Calculated properties

CsCl-type LiPb | GGA-PBEsol | density of states within about 0.2 eV of the Fermi level 0.341 states/eV per atom | mean Fermi velocity 13.98 10⁵ m/s | shear modulus (Hill average) 13.45 GPa | Young's modulus (Hill average) 36.00 GPa | elastic constant C11 49.27 GPa | elastic constant C12 31.21 GPa
CuAu-I ordered In0.5Ga0.5As, uniaxial strain ∥ [110]: -1.5% | r2SCAN meta-GGA | computed band gap 0.00 eV [experimental value: In0.5Ga0.5As (alloy): band gap 0.8 eV (polycrystal, 100 K, direct, n = 5e16 to 2.5e18 cm-3, photoconductivity)]
tungsten disilicide (WSi2) (Fm-3m) | rSCAN (remark: doubtful: it includes the strain energy of another functional's geometry) | energy relative to the P6222 structure 822.1 meV/atom
PbCaFeBiO6 (F-43m) | MACE-MPA-0 (machine-learned potential) | lowest optical phonon at the zone centre (negative if imaginary) -212.8 cm⁻¹
cubic germanium telluride (Fm-3m) | SevenNet-0 (machine-learned potential) | volume 27.1 Å³ per atom [experimental value: volume 26.81 Å³/atom (diffraction)]
breithauptite (nickel antimonide) | GGA-PBEsol | volume 16.8 Å³ per atom [experimental value: volume 17.22 Å³/atom (diffraction)]
B2 PdAl (Pm-3m) | r2SCAN meta-GGA | elastic constant C44 92.38 GPa | Poisson's ratio (Hill average) 0.345 | longitudinal speed of sound in a polycrystal 5.697 km/s | transverse speed of sound in a polycrystal 2.773 km/s | elastic Debye temperature 383.0 K
strontium lanthanum gallate (SrLaGaO4) (I4mm), biaxially strained by -1.5% in the (100) plane | PET-MAD-S 1.6 (machine-learned potential) | volume 13.0 Å³ per atom